DFT results

With GGA-PBEsol, we obtain for trigonal PdCuSnSb (#156) a B0 of 106 GPa.
Calculations on trigonal MgBe2N2 (#164) (-0.5% uniaxial deformation along [0001]) with GW (G0W0 from PBE) yield a computed lowest direct band-gap energy E_dir of 6.830 eV.
Calculations on wurtzite ZnS (#186) ((11-20) biaxial strain, ε = -2%) with GGA-PBEsol yield a ν_VRH of 0.331, a longitudinal wave velocity of the polycrystalline aggregate of 5.513 km/s, a transverse wave speed cT in a polycrystalline solid of 2.771 km/s and a ΘD (elastic) of 348.1 K. Experimentally, unstrained ZnS (F-43m) has a transverse speed of sound of 2.776 km/s (295 K, Voigt-Reuss-Hill average of measured elastic constants). Experimentally, unstrained ZnS (P63mc) has a Poisson's ratio of 0.31 (single crystal). Experimentally, unstrained ZnS (sphalerite, F-43m) has a Debye temperature of 310 K. Experimentally, unstrained ZnS (β, F-43m) has a longitudinal speed of sound of 5.51 km/s.
Calculations on Zr2TiC3 (P-3m1) with vdW-DF2 yield a formation energy of -0.96 eV per atom.
Calculations on trigonal CdHgSSe (#156) with WC yield a formation energy of -0.43 eV per atom.
Calculations on zinc-blende ZnSe (#216) (under 1 GPa pressure) with PET-MAD-S 1.6 (machine-learned potential) yield a volume of 22.4 Å³/atom. When ZnSe (F-43m) at ambient pressure is measured, the volume is 22.55 Å³/atom (diffraction).
With GGA-PBEsol, we obtain for hexagonal BP (#194) a volume of 10.1 Å³/atom. In experiments on BP (F-43m), the volume is 11.68 Å³/atom (diffraction).
Calculations on rhombohedral NaTiSe2 (#166) with GGA-PBEsol yield a theoretical density of 4.686 g/cc, an average nearest-neighbor distance of 2.670 Å, an a-axis length of 3.648 Å, a unit-cell parameter c of 21.11 Å and a mean Se-site bond distance (CN = 3) of 2.588 Å. Experimentally, it has a = 3.695 Å.
Calculations on rock-salt HfC (#225) with r²SCAN yield a formation energy of -1.14 eV per atom. Experiment gives it a formation enthalpy of -230.1 kJ/mol (298 K).
Calculations on trigonal HfTi2C3 (#164) with r²SCAN yield a single-crystal elastic constant C33 of 495.5 GPa, a single-crystal elastic constant C44 of 190.2 GPa, a Drude plasma energy ħω_p averaged over directions of 3.780 eV, an intraband plasma frequency ωp (E ∥ ab) of 3.747 eV, a ħω_p,c of 3.846 eV and a direction-averaged resistivity scaling figure of merit (ρ0λ) of 24.40 10⁻¹⁶ Ω m².
With GGA-PBEsol, we obtain for HT-LiCoO2 ((10-10) biaxial strain, ε = -2%) a volume of 7.7 Å³/atom. Measurements on unstrained LiCoO2 (R-3m) find a volume of 8.06 Å³/atom (diffraction).
With PBE+rVV10L, we obtain for tetragonal Ca3BN3 (#123) ((001) biaxial strain, ε∥ = -3.6%, ε⊥ = 0) a strain energy of 27.89 meV/atom and an average in-plane normal stress (+ tensile, − compressive) of -9.203 GPa.
With GGA-PBEsol, we obtain for tetragonal Pb2MoWO8 (#82) a B0 of 75 GPa.
With GGA-PBEsol, we obtain for cubic Na4ClF3 (#221) a theoretical density of 2.463 g/cc, an average nearest-neighbor distance of 2.495 Å, an a-axis length of 4.991 Å, an average distance between Cl and its 6 nearest neighbours of 2.495 Å and an average distance between F and its 6 nearest neighbours of 2.495 Å.
Calculations on rock-salt CaS (Fm-3m) (-0.8% biaxial strain in the (111) plane) with GGA-PBEsol yield a lowest q = 0 optical phonon frequency ν_opt (minus sign if imaginary) of 235.9 cm^-1, an average κL at room temperature of 29.91 W m⁻¹ K⁻¹, a κph(300 K) perpendicular to the c axis of 29.88 W m⁻¹ K⁻¹, a c-axis phonon thermal conductivity κph at room temperature of 29.98 W m⁻¹ K⁻¹ and an average lattice thermal conductivity of the isotopically pure crystal at room temperature of 32.17 W m⁻¹ K⁻¹.
With GGA-PBEsol, we obtain for hexagonal LaZn5 (#191) a density of states N(E) averaged over approximately EF ± 0.2 eV of 0.404 states/eV per atom.